Calculated properties

C<sub>9</sub>H<sub>9</sub>NO<sub>2</sub>S [P-1] by r2SCAN+rVV10 -> 2p-projected electron count per C site in the occupied bands 2.9, occupied C 2p band center relative to the valence band maximum -3.99 eV, 1s-projected electron count per H site in the occupied bands 0.7, occupied H 1s band center relative to the valence band maximum -4.83 eV, 2p-projected electron count per O site in the occupied bands 4.8, occupied O 2p band center relative to the valence band maximum -2.55 eV
Ba<sub>2</sub>SrYSe<sub>4</sub> [P2/m] by r2SCAN+rVV10 (remark: metallic, and in good metals electrons carry most of the heat) -> Pugh's ratio B/G 1.68, longitudinal speed of sound 4.24 km s⁻¹, shear sound velocity 2.44 km s⁻¹, v<sub>m</sub> 2.71 km s⁻¹, Debye temperature 258 K, theoretical minimum κ<sub>L</sub> 0.52 W/(m K)
C<sub>19</sub>H<sub>12</sub>O<sub>2</sub>S [P-1] by r2SCAN+rVV10 -> 2p-projected electron count per C site in the occupied bands 2.7, occupied C 2p band center relative to the valence band maximum -5.35 eV, 1s-projected electron count per H site in the occupied bands 0.7, occupied H 1s band center relative to the valence band maximum -6.25 eV, 2p-projected electron count per O site in the occupied bands 4.6, occupied O 2p band center relative to the valence band maximum -4.02 eV
TlNBr [P2<sub>1</sub>/c] by r2SCAN+rVV10 -> effective mass of electrons in the layer plane 0.92 m_0, conduction-band density-of-states effective mass 2.2 m_0, electron effective density of states (Nc) at 300 K 8.4e+19 cm⁻³, energy separation to the next conduction band 0.00 eV, hole effective mass 0.80 m_0, in-plane hole effective mass 0.54 m_0
CaTeO3 [P21] by HSE06 -> computed minimum vertical gap between the valence and conduction bands 4.42 eV, computed band gap with SOC 4.41 eV, computed spin-orbit-corrected direct band-gap energy 4.41 eV
MnPd<sub>4</sub>Zn<sub>3</sub> [Pmmm] by r2SCAN -> logarithmic derivative of the magnetic moment with respect to volume 0.13, bulk modulus under hydrostatic loading 154 GPa
FeRh<sub>2</sub> [P-3m1] by r2SCAN -> main component V<sub>zz</sub> of the EFG tensor at Fe -2.52 ×10²¹ V/m², Fe-site field-gradient asymmetry parameter 0.00, main component V<sub>zz</sub> of the EFG tensor at Rh -3.08 ×10²¹ V/m², Rh-site field-gradient asymmetry parameter 0.00
Ac<sub>5</sub>Ta<sub>2</sub>O<sub>12</sub> [C2/m] by r2SCAN shifted to the HSE06 gap -> n(0) 2.08, high-frequency dielectric constant ε<sub>∞</sub> 4.34, refractive index at 589 nm 2.03, optical birefringence (λ → ∞) 0.257, Δn(589 nm) 0.138, direct absorption onset at α = 1 μm⁻¹ 1.76 eV
BaSnO<sub>3</sub> [P2<sub>1</sub>/c] by r2SCAN -> Pugh's ratio B/G 2.08, longitudinal speed of sound 5.10 km s⁻¹, shear sound velocity 2.76 km s⁻¹, v<sub>m</sub> 3.08 km s⁻¹, Debye temperature 371 K, theoretical minimum κ<sub>L</sub> 0.97 W/(m K); vs measured: BaSnO3 (Pm-3m): longitudinal speed of sound 6.37 km/s (at 95% of full density, at room temperature, by ultrasonic pulse-echo, on a polycrystal), transverse speed of sound 3814 m/s (ceramic, 95% dense, ultrasonic pulse-echo), Debye temperature 522 K (ceramic, from elastic constants, 95% dense, ultrasonic pulse-echo)
MgPtGa2 [Cmcm] by r2SCAN -> ρλ figure of merit along the worst transport axis 19.2 ×10⁻¹⁶ Ω m²
Y<sub>3</sub>Mg<sub>2</sub>VS<sub>8</sub> [R-3m] by r2SCAN shifted to the HSE06 gap -> n(0) 2.24, high-frequency dielectric constant ε<sub>∞</sub> 5.02, refractive index at 589 nm 2.37, optical birefringence (λ → ∞) 0.066, Δn(589 nm) 0.136, direct absorption onset at α = 1 μm⁻¹ 2.39 eV
YAu<sub>2</sub>In [P6<sub>3</sub>/mmc] by r2SCAN -> interband ε<sub>2</sub> at 0.5 eV 73, interband ε<sub>2</sub> at 0.75 eV 49, interband ε<sub>2</sub> at 1 eV 30, interband ε<sub>2</sub> at 1.25 eV 22, interband ε<sub>2</sub> at 1.5 eV 14, interband ε<sub>2</sub> at 2 eV 13
M-type LuTaO<sub>4</sub> by r2SCAN -> electron mass 6° off the c-axis 1.2 m_0, electron effective mass m* along a direction tilted 6° from the reciprocal axis a* 2.1 m_0, electron effective mass along [010] 2.2 m_0
CsAgB<sub>2</sub>Br<sub>8</sub> [P-3] by r2SCAN+rVV10 -> V/N 27.9 Å³/atom
PdC<sub>10</sub>N<sub>2</sub>H<sub>10</sub>Cl<sub>6</sub> [P-1] by r2SCAN+rVV10 shifted to the HSE06 gap -> direct absorption onset at α = 1 μm⁻¹ 3.61 eV, computed excess of the optical onset over the energy gap 0.18 eV, direct absorption onset at α = 10 μm⁻¹ 3.97 eV, 589 nm absorption coefficient due to k-conserving transitions 0.00 per μm, ideal PCE at 0.5 μm absorber thickness (direct transitions only) 0.7 %
Eu<sub>5</sub>Pd<sub>2</sub> [C2/c] by r2SCAN -> Pd atomic magnetic moment μ(Pd) -0.06 Bohr magnetons